DFT results

compound, space group, case, theory, remark, result, measured
La3Y3P2As4, C2, -, r²SCAN-L, -, density of states within about 0.4 eV of the Fermi level 0.095 states/eV per atom, -
MgCN2, R-3m, "(11-20) surface, 8.2 Å film", SCAN, doubtful: it includes the strain energy of another functional's geometry, surface energy 0.83 J/m², -
LiAgC2, P-6m2, "(11-20) surface, 5.6 Å film", HLE16, -, ionization energy 6.98 eV, -
BaBi4O6Br2, I4/mmm, "neutral O_{i}, 26-atom simulation cell", HSE06+D3(BJ), -, density of states within about 0.4 eV of the Fermi level 0.058 states/eV per atom, -
Ta4GaB, P4/mcc, "(110) surface, 8.5 Å film", r2SCAN, -, surface energy 2.96 J/m², -
Sc4AsSb3, Cmmm, "neutral H_{i}, 32-atom cell, chemical potentials of the pure elements", HSE06, doubtful: it includes the strain energy of another functional's geometry, formation energy 1.06 eV, -
TiPtS4, P-3m1, "Ga_{Pt}, 1 out of 6", MACE-MPA-0+D3(BJ) (machine-learned potential), -, substitution energy -0.38 eV, -
CBiO3, R-3m, "sheet, 1-layer", LDA, -, cleavage energy 0.34 J/m², -
Sc2Te3, P-1, "neutral V_{Te} (site 3 of 6), 40-atom simulation cell, Sc-rich chemical potentials", r²SCAN+D3(BJ), -, formation energy 1.15 eV, -
CrFe2Rh, I4/mmm, "(100) surface, 5.4 Å film", PBEsol+DMFT, -, largest lasting moment of a d shell in the paramagnet 3.913 μB; largest instantaneous moment of a d shell 4.086 μB, -
SrCa5Ag6, P2/m, "neutral Ca vacancy (site 1 of 3), 24-atom cell, from the pure elements", optB88-vdW, doubtful: it includes the strain energy of another functional's geometry, formation energy 0.98 eV, -
IrPt4Pd3, C2/m, "Ag_{Pd} (next to 4 Pd and 8 Pt), 1 out of 12", HSE06, doubtful: it includes the strain energy of another functional's geometry, substitution energy 0.08 eV, -
YInI6, -, "neutral I vacancy in a sheet, 32-atom cell", HSE06, -, height between the outermost atoms 3.934 Å; mean outward shift of the defect site's first shell of neighbours 0.419 Å; largest shift of a host atom 0.615 Å, -
P4N3Cl11, R3, "C_{N}, 1 out of 6", HSE06, -, substitution energy 3.58 eV, -
LuCu2Si2(100) surface, I4/mmm, film 7.7 angstroms in thickness, PBEsol, doubtful, density of states within about 0.2 eV of the Fermi level 0.489 states/eV per atom, -
BiInMn2O6, R3, -, r2SCAN, -, lattice constant a 5.405 Å; lattice constant c 13.93 Å, -
Y5P4Sb, R-3m, -, r²SCAN+SOC, -, density of states within about 0.4 eV of the Fermi level 0.140 states/eV per atom, -
Ni3PdAu3In2, Cm, -, r2SCAN, -, density 13.23 g/cm³; mean distance to the nearest neighbour 2.696 Å; lattice constant a 8.394 Å; lattice constant b 4.048 Å; lattice constant c 8.346 Å; β of the conventional cell 102.5 °, -
Bi2O2S, Pnnm, -, r2SCAN, -, lattice constant a 3.923 Å; lattice constant b 11.97 Å; lattice constant c 3.853 Å; density 8.849 g/cm³; mean distance to the nearest neighbour 2.373 Å; mean distance from S to its 20 nearest neighbours 3.515 Å, "a = 3.874 Å (X-ray diffraction, on the paper's own axes)"
RbPbSbCl6, P312, "neutral Pb-on-Cl antisite, 27-atom cell", r2SCAN, -, mean outward shift of the defect site's first shell of neighbours 0.267 Å; largest shift of a host atom 2.956 Å, -
ZrAgAl, P63/mmc, "(11-20) surface, 6.8 Å film", r2SCAN, -, surface energy 1.64 J/m², -
Cd2Zn2S3Te, Pm, "neutral Zn_{Cd} (next to 3 S and 1 Te), 32-atom cell, chemical potentials of the pure elements", N12, doubtful: it includes the strain energy of another functional's geometry, formation energy -0.27 eV, -
Ga2SSe2, Imm2, "neutral Ga vacancy, 45-atom cell", DSH, -, calculated gap between filled and empty levels 1.245 eV; net spin moment of the cell 1 μB; largest spin moment on one atom 0.426 μB, -
MnNi4Ge(100) surface, C2/m, film 3.7 angstroms in thickness, HSE06, doubtful, density of states within about 0.2 eV of the Fermi level 0.269 states/eV per atom, -
AlSbO4, C2/m, -, TASK, -, calculated band gap 3.89 eV, -
MgCd2Zn3O6, Pm, "neutral H_{i}, 24-atom simulation cell", v2-sregTM, -, calculated widest gap near the Fermi level 0.285 eV; calculated gap between filled and empty levels 0.000 eV, -
Hf2MoSi2(101) surface, P4/mbm, film 11.4 angstroms in thickness, PBEsol, -, surface energy 2.69 J/m², -
PtNi2Al3(10-10) surface, P-3m1, film 3.6 angstroms in thickness, TM, doubtful, density of states within about 0.2 eV of the Fermi level 0.613 states/eV per atom, -
ZnAlAsSe, R3m, "(11-20) surface, 8.0 Å film", HSE06, -, calculated band gap 2.66 eV, -
Ti6NiAg3Al2, I4mm, -, PBEsol, -, transverse speed of sound in a polycrystal 2.850 km/s; elastic Debye temperature 380.6 K, -
Mg3Rh2PdIn3, P-62m, "neutral Mg_{In}, 27-atom cell, chemical potentials of the pure elements", HSE06, doubtful: it includes the strain energy of another functional's geometry, formation energy 0.07 eV, -
CeC2, -, "(110) film, around 10 Å in thickness", HSE06, -, work function 2.25 eV, -